Q: What does r²SCAN+rVV10 with HSE06 band edges give for a W0.25Mo0.75S2/In2Se3-tet heterobilayer (remark: this method failed a lab check: barrier for holes)?
A: The band offset VBM(In2Se3-tet) − VBM(Mo0.75W0.25S2) is 0.666 eV.

Task: estimate the r²SCAN+rVV10 result for Ti2InN(10-10)/Ti2AlN(10-10).
Answer: ideal work of separation (W_sep) 3.84 J/m2, shortest nearest-neighbour distance across the interface 2.07 angstrom and contact potential difference (CPD) -0.115 eV

Q: What does an optimally tuned hybrid with spin-orbit coupling give for SrBi2Nb2O9 in Cmc21?
A: The calculated E_gap is 4.05 eV.
Experimentally, SrBi2Nb2O9 (Cmc21) has a band gap of 3.43 eV (powder, UV-visible absorption edge).

Q: What does r²SCAN+rVV10 with HSE06 band edges give for cubic ZnS(110) grown on Bi2GeO5(100), fit 2?
A: The band offset VBM(ZnS) − VBM(Bi2GeO5) is 1.25 eV and the band offset CBM(ZnS) − CBM(Bi2GeO5) is 1.12 eV.